When PdPt3Ga (Cmcm) is calculated with r2SCAN meta-GGA, the ħω_p (intraband, unscreened) is 4.02 eV, the unscreened plasma energy (minimum over polarisation directions) is 3.37 eV, the lowest volume plasmon energy Ep is 21.79 eV, the Q_LSP (−ε′/ε″) at 633 nm is 0.39, the total solar absorptance of an opaque surface is 33 % and the visible light transmittance of a 10 nm film is 19 %.

When Au4 Hf1 Pd4 (No. 139) is calculated with r2SCAN meta-GGA, the E_form is -0.46 eV atom⁻¹.

When La1 Pd4 S2 (No. 136) is calculated with r2SCAN meta-GGA, the electronic DOS at the Fermi energy is 0.46 per eV per atom.

When SrTaO2N (Ama2) is calculated with r2SCAN meta-GGA, the cell volume per atom is 13.1 A^3/atom.

When Ag2 Cd1 F6 Pd1 (No. 12) is calculated with r2SCAN meta-GGA, the 2p orbital population per F atom (occupied states) is 5.7 and the normalized first moment of the occupied F 2p projected density of states about the VBM is -4.25 eV.

We ran r2SCAN meta-GGA on Ag3 Ba1 In2 (No. 63) and found that its colour parameter L* is 80, its redness (a*) is 1, its CIELAB yellow-blue coordinate b* is 0.00 and its C* is 1.

When InGeF3 (P21/m) is calculated with r2SCAN+rVV10, the Ge quadrupolar coupling constant CQ (absolute value) is 91.3 MHz and the highest NQR transition frequency for Ge is 15.2 MHz.

We ran r2SCAN meta-GGA on Mg1 P2 Pd5 Y1 (No. 123) and found that its smallest phosphorus–phosphorus separation d_min is 2.21 angstrom, its shortest Pd–P bond length is 2.37 angstrom, its shortest Mg–Pd bond length is 2.82 angstrom, its smallest palladium–palladium separation d_min is 2.82 angstrom and its shortest Y–Pd bond length is 3.09 angstrom.

We ran r2SCAN+rVV10 on Ag1 Au2 F8 (No. 2) and found that its stiffness coefficient c11 is 47.6 GPa, its stiffness coefficient c12 is 22.8 GPa, its stiffness coefficient c13 is 23.0 GPa, its stiffness coefficient c22 is 77.5 GPa, its stiffness coefficient c23 is 30.2 GPa and its stiffness coefficient c33 is 75.8 GPa.

When C12H10CdN2O4 (No. 98) is calculated with r2SCAN+rVV10, the ⟨q_Bader⟩(N) is -1.34 e, the ⟨q_Bader⟩(H) is 0.10 e, the ⟨q_Bader⟩(Cd) is 1.36 e, the ⟨q_Bader⟩(C) is 0.45 e and the ⟨q_Bader⟩(O) is -1.27 e.

When C26H16N6 (P-1) is calculated with r2SCAN+rVV10, the cell volume per atom is 10.5 A^3/atom. Experimentally, it has a volume of 11.52 Å³/atom (299 K, diffraction).

When Cs2 Li1 Np3 S8 (No. 1) is calculated with r2SCAN+rVV10, the normalized first moment of the occupied S 3p projected density of states about the VBM is -2.01 eV.

When Ca2IrAgN (P4/mmm) is calculated with r2SCAN meta-GGA, the mean atoms-in-molecules (AIM) basin volume for Ca is 13.4 Å3, the mean atoms-in-molecules (AIM) basin volume for Ir is 26.6 Å3, the mean atoms-in-molecules (AIM) basin volume for Ag is 30.7 Å3 and the mean atoms-in-molecules (AIM) basin volume for N is 12.1 Å3.

We ran r2SCAN meta-GGA on In1 Mg4 Pd1 (No. 140) and found that its partial DOS of Pd 4d states at EF per eV and Pd atom is 0.13, its partial DOS of In 5s states at EF per eV and In atom is 0.084 and its partial DOS of In 5p states at EF per eV and In atom is 0.46.

We ran r2SCAN meta-GGA on Cu1 S5 Sc1 Sn2 (No. 36) and found that its band gap pressure coefficient is -15.6 meV/GPa, its calculated bandgap volume deformation potential αV is 0.79 eV, its calculated logarithmic volume derivative of the minimum direct bandgap is -1.11 eV and its incompressibility K is 50.6 GPa.

We ran r2SCAN meta-GGA on In1 La2 Pt4 Sb3 (No. 115) and found that its colour parameter L* is 75, its redness (a*) is -3, its CIELAB yellow-blue coordinate b* is 6 and its C* is 7.